Cu2InAlO4 in P-3m1 by r²SCAN => atomic volume 11.8 Å³ per atom
alpha-Li3BN2 by optB86b-vdW => heat of formation -0.94 eV per atom [experimental value: formation enthalpy = -534 kJ/mol (give or take 0.029)]
InGaSe3 in P6_1 by r2SCANh => net spin moment 0.00 Bohr magnetons per atom
ilmenite NaBiO3 in R-3, temperature: 600, carriers: holes, doping: 19 by AMSET, without screening, in r2SCAN with spin-orbit coupling => hole mobility at 600 K (AMSET) 0.0 cm² V⁻¹ s⁻¹, thermoelectric power from AMSET for 10¹⁹ holes/cm³ at 600 K 688 uV/K, AMSET power factor S²σ at optimal hole doping at 600 K 1.2 μW/(cm K²)
Mg2NbN3 in C2/c by HSE06 => lattice thermal conductivity along the a axis at 300 K from the Boltzmann transport equation with HSE06 27.28 W/m-K, lattice thermal conductivity κ_b at 300 K from HSE06 BTE calculations 13.42 W/m-K, κ_L along c at 300 K (HSE06, phonon BTE) 26.89 W/m-K, κ-weighted median phonon MFP (HSE06, BTE, 300 K) 108.1 nm, average lattice thermal conductivity without isotope scattering at 300 K from the Boltzmann transport equation using HSE06 20.00 W/m-K, proportion of heat-carrying phonon scattering due to 4-phonon interactions at 300 K (Peierls-Boltzmann equation, HSE06 hybrid functional) 4.3 %
Sr3PrMn2O8 in Amm2 by r²SCAN (remark: 4f moments left out; the magnetic order is undecided) => net spin moment 0.50 Bohr magnetons per atom
zircon-type LuVO4 in I4_1/amd by r²SCAN => atomic volume 12.8 Å³ per atom [experimental value: volume = 12.80 Å³/atom (298 K, diffraction)]
ZnMn2O4 in I41/amd by r²SCAN => atomic volume 10.8 Å³ per atom [experimental value: volume = 10.80 Å³/atom (diffraction)]
Ti2VO4 in C2/c, double counting: following, bands: r2scan, kelvin: 600, wavelength: 633 by r2SCAN+DMFT at 600 K with no U on the anions, paramagnetic, from the conductivity under 0.5 eV (remark: as a metal, which may be false) => plasma energy ħω_p from σ_1(ω) below 0.5 eV in dynamical mean-field theory 2.25 eV
zircon-type TiSiO4 by r²SCAN => atomic volume 9.7 Å³ per atom
wolframite-type MnMoO4 in P2/c, (010) surface by r2SCAN+U => IP 6.06 eV
Sc3Co2Ga9 in Immm by r²SCAN => median-to-maximum ratio of the plasma frequencies along the three principal axes 0.68, flat-surface solar absorptance 44 %, luminous transmittance in daylight (10 nm film) 18 %, −Re(ε)/Im(ε) at a wavelength of 800 nm 0.00, reflectance (800 nm) 56 %, polarised reflectance contrast ΔR at 800 nm 4 points
Ti2Si2O7 in C2/m by HSE06 => calculated band-gap energy 3.16 eV
Ba2MnTe3 in Pnma by r²SCAN (remark: without scattering by spins) => κ_lat along the a axis at 300 K from the phonon Boltzmann equation in r2SCAN 0.95 W/m-K, κ_L along b at 300 K (r2SCAN, phonon BTE) 1.62 W/m-K, r2SCAN BTE lattice thermal conductivity along c at 300 K 0.88 W/m-K, isotopically pure average lattice thermal conductivity at 300 K (r2SCAN, BTE) 1.16 W/m-K, max. principal κ_L (300 K, BTE, r2SCAN) 1.62 W/m-K
perovskite CdSnO3 by HSE06 => calculated direct band gap 2.57 eV [experimental value: band gap = 3.0 eV (powder)]
anti-rutile Ti2N, (1 1 1) slab by r²SCAN => WF 4.17 eV
CsTlMnCl4 in P2_1/m, (1 0 0) slab by r2SCAN+U+rVV10 (remark: perhaps lowered by a distortion) => surface formation energy 0.22 J/m^2
NaZnAl in Imma, pair: Al Zn by a learned potential => lowest two-atom swap energy from a machine-learned potential (MLIP-relaxed cells, no DFT relaxation) 0.00 eV, ΔE of the lowest-energy other atomic arrangement vs. the reference crystal by machine-learning force field (minimal cells, or any cell if clearly more stable than the reference, MLFF-relaxed and not DFT-relaxed) 0.0 meV atom⁻¹
hexagonal Ti5Si3 by r²SCAN => atomic volume 15.3 Å³ per atom [experimental value: volume = 15.57 Å³/atom (diffraction)]
Cu3TaTe2S2 in Cmm2 by r2SCAN+rVV10 => bulk modulus K 43 GPa
ZnAlAsSe in Pmm2 by r²SCAN => calculated band-gap energy 1.54 eV
SbSeBr in Pnma by HSE06+D3 => calculated band-gap energy 1.81 eV [experimental value: band gap = 1.84 eV (SbSI type)]
Cd2SnGeP4 in I-4 by r2SCAN+rVV10 => κ_lat along the a axis at 300 K from the phonon Boltzmann equation in r2SCAN 13.91 W/m-K, κ_L along b at 300 K (r2SCAN, phonon BTE) 13.91 W/m-K, r2SCAN BTE lattice thermal conductivity along c at 300 K 12.60 W/m-K, Λ at κ_cum/κ_L = 0.5 (r2SCAN phonon BTE, 300 K) 323.4 nm, isotopically pure average lattice thermal conductivity at 300 K (r2SCAN, BTE) 14.09 W/m-K, 4-phonon to total scattering rate ratio for heat-carrying modes (phonon BTE, r2SCAN, 300 K) 15.4 %
Cs2GeS3 in Cmce by r2SCAN+rVV10 => heat of formation -1.12 eV per atom